[r2SCAN meta-GGA] orthorhombic CaO3Ti [#62]: volume per atom = 11 Å³ per atom; vs measured: volume = 11.18 Å³/atom (298 K, diffraction)
[HSE06 hybrid DFT] AlGeLaO6Sr [#216]: volume per atom = 11 Å³ per atom
[r2SCAN meta-GGA] Ti3Nb2C3N2 [P-3m1]: volume per atom = 10 Å³ per atom
[r2SCAN meta-GGA] WOs2Ir [Cmcm]: volume per atom = 14 Å³ per atom
[r2SCAN meta-GGA] Au3RbS2 [#164]: volume per atom = 28 Å³ per atom
[r2SCAN meta-GGA] O16V13 [#217]: volume per atom = 10 Å³ per atom
[HSE06 hybrid DFT] KNaLaAg(BO3)2 [P21/c]: volume per atom = 14 Å³ per atom
[rev-vdW-DF2] As2Te3 [P63/mmc], no spin: volume per atom = 28 Å³ per atom; vs measured: As2Te3 (C2/m): volume = 28.25 Å³/atom (diffraction)
[r2SCAN+U] MoNbO4 [#109]: volume per atom = 12 Å³ per atom
[r2SCAN meta-GGA] TiN [P63/mmc], no spin: volume per atom = 10 Å³ per atom; vs measured: TiN (Fm-3m): volume = 9.51 Å³/atom (diffraction)
[r2SCAN meta-GGA] Cu2GaZn3 [#164]: volume per atom = 13 Å³ per atom
[PBE0] ordered Hf0.5Ti0.5O2 [#141]: volume per atom = 12 Å³ per atom
[r2SCAN meta-GGA] As4CdRb2Zn4 [#63]: volume per atom = 23 Å³ per atom
[r2SCAN meta-GGA] Ca9Sn3O2 [P-3m1]: volume per atom = 25 Å³ per atom
[HSE06 hybrid DFT] Ag5CrGa5Mn4Te15 [#8]: volume per atom = 31 Å³ per atom
[HSE06 hybrid DFT] BaCuLaTe3 [#62]: volume per atom = 32 Å³ per atom; vs measured: volume = 32.60 Å³/atom (diffraction)
[HSE06 hybrid DFT] Ca11Si6C6 [P21/c]: volume per atom = 22 Å³ per atom
[HSE06 hybrid DFT] SnTe3Zr [#70]: volume per atom = 34 Å³ per atom
[r2SCAN+U] BaFeLaO4 [#107]: volume per atom = 14 Å³ per atom
[HSEsol] BeGa4Se7 [#1]: volume per atom = 23 Å³ per atom
[r2SCAN meta-GGA] Ag6Cu2Si2Zn3 [#123]: volume per atom = 15 Å³ per atom
[r2SCAN meta-GGA] IRaSi [#82]: volume per atom = 46 Å³ per atom
[r2SCAN meta-GGA] CoNiPt [#40]: volume per atom = 12 Å³ per atom
[r2SCAN+rVV10] MgSbSn4 [#191]: volume per atom = 26 Å³ per atom